DFT results

optB86b-vdW gives Ga3AlN4 in I-42m a calculated smallest direct gap of 2.345 eV. As measured, Ga3AlN4 (alloy, P63mc) has a band gap of 3.95 eV (film, 106 nm, 300 K, spectroscopic ellipsometry).
MVS predicts that O$_4$SiSr$_2$ in I4/mmm has a calculated smallest direct gap of 5.304 eV.
r2SCAN0 gives CdHg$_3$Te$_4$ in I$\bar{4}$2m (+6.75% shear strain between [001] and [110]) (remark: doubtful) a calculated smallest direct gap of 0.858 eV.
GGA-PBEsol gives Cl$_6$SiTl$_2$ in Fm$\bar{3}$m a calculated smallest direct gap of 3.006 eV.
HSE06 hybrid DFT gives F$_4$In$_2$Sr in I4/mmm a calculated smallest direct gap of 3.122 eV.
HSE06 hybrid DFT gives AsInTeZn in R3m (on the lattice of ZnInAsSe) a calculated smallest direct gap of 1.348 eV.
evGW0@r2SCAN predicts that GaAl2Sb3 in P3m1 has a calculated smallest direct gap of 1.373 eV.
PBEsol0 predicts that LiRhTe$_2$ in R$\bar{3}$m has a calculated smallest direct gap of 2.148 eV.
GW (G0W0@r2SCAN) predicts that Ga$_2$O$_6$Sr$_3$ in I4/mmm has a calculated smallest direct gap of 3.803 eV.
HSE06 hybrid DFT gives AlBaGaPo$_4$ in I222 a calculated smallest direct gap of 1.476 eV.
HSE06 hybrid DFT gives La$_4$O$_4$STe in Cmmm (-0.8% biaxial strain in the (100) plane) a calculated smallest direct gap of 3.410 eV.
HSEsol predicts that S$_2$Te in R$\bar{3}$m (+3.6% uniaxial strain along [11-20]) has a calculated smallest direct gap of 0.915 eV.
HLE17 predicts that MgO in Fm-3m (+0.5% uniaxial strain along [111]) has a calculated smallest direct gap of 5.589 eV. Measurements on unstrained MgO (NaCl type, Fm-3m) find a band gap of 8.0 eV.
HSE06 hybrid DFT gives Al7P2AsSb4 in R3m (on the lattice of Ga7P2AsSb4) a calculated smallest direct gap of 1.088 eV.
SCAN0 gives Al$_5$B$_2$P$_2$Sb$_5$ in R3m a calculated smallest direct gap of 0.507 eV.
r2SCANh gives BaFSbSr in P4/nmm (on the lattice of BaSrBiF) a calculated smallest direct gap of 1.754 eV.